Simulation summary

PbSO3 (Pnma) by DFT (LDA) -> theoretical direct gap Eg,dir 3.565 eV
ZrMo2O8 (P-3m1) by PBE+D3(BJ) -> average volume per atom 16.1 Å3/atom; vs measured: ZrMo2O8 (C2/c): volume 13.00 Å³/atom (diffraction)
heazlewoodite (Ni3S2), (0001) slab, 9.5 Å thick film by DFT-r2SCAN -> work function Φ 5.35 eV
In3Ga3As4Sb2 (P3m1), Ge substituting for Sb (next to 4 Ga), 1 in 6 by PBEsol+D3 (remark: doubtful) -> total spin magnetic moment of the cell 0.110 μ_B, maximum site-projected spin moment 0.011 μ_B
α-GeSe (Pnma), sheet, 1 layer by DFT-PBE -> E_vac − E_CBM 3.35 eV; vs measured: GeSe (Pnma): electron affinity 4.27 eV (ionisation energy less the band gap)
Bi2Sb2SeTe5 (Pm), two-dimensional crystal, layer number N = 1 by PBE+D3(BJ) -> E_form -0.11 eV/atom
PbSnS2 (P21/m), two-dimensional crystal, layer count 3 by DFT (LDA) (remark: doubtful: the cells may differ in a second way, such as a distortion that only some of them made, so their differences needn't come from the stated change) -> theoretical electronic band gap 0.93 eV; vs measured: bulk PbSnS2 (Pnma): optical gap 1.05 eV
tetragonal ZrAl3, substitutional zinc on the aluminum site (Zn_Al) (site 2 of 3), 3.33% Zn substitution by DFT-r2SCAN -> average DOS within approximately ±0.4 eV of the Fermi level 0.258 states/eV per atom
NbWSi4 (Cmmm), neutral missing silicon atom (V_Si) (next to 3 Nb, 5 Si and 2 W), cell size N_atoms = 36 by DFT-PBEsol -> average DOS within approximately ±0.4 eV of the Fermi level 0.360 states/eV per atom
GaAl2N3 (P3m1), Sc substituting for Al (site 3 of 4), 1 in 16 by DFT-PBE (remark: doubtful: it includes the strain energy of another functional's geometry) -> substitution energy 0.03 eV
Hf3AlN (Cmcm) by DFT-PBEsol -> E_form -1.02 eV/atom
ZrTiO4 (Pmma) by DFT-PBEsol -> theoretical direct gap Eg,dir 2.193 eV; vs measured: ZrTiO4 (alloy, Pbcn): band gap 3.65 eV (diffuse reflectance at room temperature)
θ-Al2O3 (C2/m) by HSE06@PBE -> theoretical electronic band gap 6.59 eV; vs measured: band gap 7.4 eV (θ)
TaNbO5 (P-1) by DFT-r2SCAN (remark: doubtful: it includes the strain energy of another functional's geometry) -> energy relative to the composition-weighted average of Nb2O5 and Ta2O5 in their C2/c forms 1.607 meV per atom
W2MoTe4Se2, two-dimensional crystal by revTPSS -> ionisation energy 4.87 eV
Ti2S3Se (P3m1) by DFT (LDA) -> average DOS within approximately ±0.4 eV of the Fermi level 0.255 states/eV per atom
Li2HfMoO6 (R3) by DFT (LDA) -> theoretical widest DOS gap near the Fermi level EF 2.467 eV, theoretical HOMO-LUMO energy gap ΔEHL 2.467 eV
TiP-type HfP (P63/mmc), neutral phosphorus-on-hafnium antisite (P_Hf), cell size N_atoms = 32 by DFT-r2SCAN -> average DOS within approximately ±0.4 eV of the Fermi level 0.280 states/eV per atom
SnTi2S6 (P-3m1), substitutional bismuth on the sulfur site (Bi_S) (site 1 of 3), 4.17% Bi substitution by DFT (LDA) (remark: doubtful) -> total spin magnetic moment of the cell 0.002 μ_B, maximum site-projected spin moment 0.000 μ_B
Mo2SeS3, substitutional indium on the molybdenum site (In_Mo) (next to 4 S and 2 Se) in a sheet, 25% In substitution by rSCAN -> work function Φ 5.67 eV
SnBiSbTe4 (R3m), two-dimensional crystal, layer count 2 by rev-vdW-DF2 (remark: doubtful) -> E_vac − E_CBM 4.53 eV
TaNbN2 (P-6m2) by LAK -> average DOS within approximately ±0.4 eV of the Fermi level 0.055 states/eV per atom
Hf2TiCN2 (P3m1) by DFT-r2SCAN -> average DOS within approximately ±0.4 eV of the Fermi level 0.278 states/eV per atom
InGaNAs (P3m1), (11-20) slab, 5.7 Å thick film by PBE+D3(BJ) -> E_vac − E_CBM 4.73 eV